First-principles data

With r²SCAN, we obtain for ordered ZnIn0.5Al1.5O4 [R-3m, No. 166] a volume of 10.2 Å³/atom.
Calculations on Be4TeO7 [F-43m, No. 216] (-1.5% biaxial strain in the (111) plane) with WC yield a computed band gap of 1.52 eV.
With HSE, we obtain for an ultrathin sheet of ordered GeAs0.5P0.5 (+4.5% biaxial strain in its plane) a computed smallest direct gap of 1.707 eV.
With SevenNet-l3i5 (machine-learned potential), we obtain for Sr2RuBiO6 [P4/mmm, No. 123] a formation energy of -1.66 eV/atom.
Calculations on Na2Mn2AsBi [P4mm] with GGA-PBEsol yield a volume of 22.1 Å³/atom.
Calculations on Al2NP [P3m1] with PET-MAD-S 1.6 (machine-learned potential) yield a shear modulus (Hill average) of 67.54 GPa, a Young's modulus (Hill average) of 171.2 GPa, an elastic constant C11 of 202.6 GPa, an elastic constant C12 of 70.98 GPa, an elastic constant C13 of 73.49 GPa and an elastic constant C33 of 275.1 GPa.
Calculations on ordered W0.75Mo0.25Se2 [Imm2, No. 44] (+0.5% biaxial strain in the (001) plane) with PBE+D3(BJ) yield a hole mass (harmonic mean over directions) of 0.879 m_e, an energy relative to the unstrained cell of 0.349 meV/atom and a mean in-plane stress, positive in tension of 0.669 GPa.
Calculations on ordered Sr0.5Ca0.5HfO3 [I-42m, No. 121] with mBJ yield a hole mass (harmonic mean over directions) of 1.181 m_e.
With EAM (force field), we obtain for AgAu2 [Immm, No. 71] (-1.5% biaxial strain in the (001) plane) an energy relative to the unstrained cell of 4.429 meV/atom and a mean in-plane stress, positive in tension of -2.807 GPa.
Calculations on an ultrathin sheet of ordered Sn0.5Ge0.5Bi2Te4 with GGA-PBE yield a lattice constant a of 4.413 Å, a lattice constant b of 7.663 Å, a mean distance to the nearest neighbour of 3.070 Å, a height between the outermost atoms of 11.22 Å, a shortest distance from Bi to its first shell of neighbours of 3.061 Å and a longest distance from Bi to its first shell of neighbours of 3.345 Å.
Calculations on TiGeO4 [Pmmm, No. 47] (+1% uniaxial strain along [100]) with rigid-ion Morse (force field) yield a volume of 10.0 Å³/atom.
With GGA-PBEsol, we obtain for ScTaCdAs [Pmmn, No. 59] a volume of 20.0 Å³/atom.
Calculations on BiIn3O6 [R3] with GGA-PBE yield an electron effective mass of 0.83 m_e.
Calculations on Mn6ZnSnC2 [P4/mmm, No. 123] with MACE-MPA-0 (machine-learned potential) yield a formation energy of -0.09 eV/atom.
With GGA-PBE, we obtain for yttrium orthoaluminate [R-3c, No. 167] a computed band gap of 5.12 eV.
Calculations on TaSbO5 [Cmcm, No. 63] with GGA-PBEsol yield a volume of 18.2 Å³/atom.
With GGA-PBE, we obtain for ordered Cd0.5Zn0.5Te [R3m, No. 160] a transverse speed of sound in a polycrystal of 1.755 km/s and an elastic Debye temperature of 181.7 K.
Calculations on Ba3Hf2SnO9 [Cmmm] (at 10 GPa) with r²SCAN yield an electron effective mass of 0.76 m_e.
Calculations on Hf2WTaO8 [Cmmm, No. 65] (-3% biaxial strain in the (001) plane) with GGA-PBEsol yield a density of states within about 0.4 eV of the Fermi level of 0.526 states/eV per atom.
Calculations on cesium lithium chromate [F-43m, No. 216] with GGA-PBE (remark: doubtful) yield a hole mass (harmonic mean over directions) of 2.976 m_e.
In the lab, unstrained SrTiO3 (cubic perovskite, Pm-3m) shows a highest zone-centre phonon of 546.1 cm⁻¹ (single crystal, 300 K, FTIR reflectivity). With GGA-PBEsol, we obtain for cubic strontium titanate (+3% biaxial strain in the (001) plane) (remark: without LO-TO splitting) a highest zone-center phonon of 534 cm-1.
With LDA, we obtain for ordered Na0.5Li0.5Ta0.5Nb0.5O3 [R3, No. 146] (remark: doubtful: it includes the strain energy of another functional's geometry) a formation energy of -2.90 eV/atom.
In experiments on HfN (Fm-3m), the density is 14 g/cm³ (theoretical density). With GGA-PBEsol, we obtain for hafnium nitride [P63/mmc, No. 194] a lattice constant a of 3.120 Å, a lattice constant c of 5.379 Å, a density of 14.10 g/cm³ and a mean distance to the nearest neighbour of 2.248 Å.
Calculations on ordered CsAl0.5Ga0.5S2 [C2, No. 5] (+2.4% biaxial strain in the (001) plane, other dimensions held) with GW (G₀W₀@PBEsol) yield a computed smallest direct gap of 4.865 eV.
With revTPSS, we obtain for TiCu [Amm2, No. 38] (-1% uniaxial strain along [100]) a density of states within about 0.2 eV of the Fermi level of 1.019 states/eV per atom.
Calculations on HfNbSi2 [Pmc21, No. 26] with r²SCAN+SOC yield a density of states within about 0.2 eV of the Fermi level of 0.432 states/eV per atom.
Measurements on unstrained Mn3GaN (cubic, Pm-3m) find an ordered moment of 2.34 μB (for Mn, 4.2 K). With optB86b-vdW, we obtain for Mn3GaN [P4/mmm] (on the lattice of Mn3NiN) (remark: doubtful: the cells may be in different spin or electronic states, so their differences needn't come from the stated change) a density of states within about 0.4 eV of the Fermi level of 0.957 states/eV per atom and a largest spin moment on one atom of 1.661 μB.
With LDA, we obtain for FeSbCl [Pmn21, No. 31] (on the lattice of FeBiCl) a magnetic moment of 0.84 μB/atom.
Calculations on NbReS2Se2 [R3m, No. 160] with PBE+D3(BJ) yield a formation energy of -0.66 eV/atom.
With optB88-vdW, we obtain for SrPbNb2O6 [P4/mmm, No. 123] a density of states within about 0.2 eV of the Fermi level of 0.323 states/eV per atom.
With GGA-PBEsol, we obtain for Fe3CoMn3 [Cm] (remark: doubtful) a mean distance from the Mn site to its 12 nearest neighbours of 2.423 Å.
Calculations on FePt2Ni [P4/mmm, No. 123] (+2% uniaxial strain along [001], other dimensions held) with EAM (force field) yield an energy relative to the unstrained cell of 3.531 meV/atom and a uniaxial stress, positive in tension of 4.442 GPa.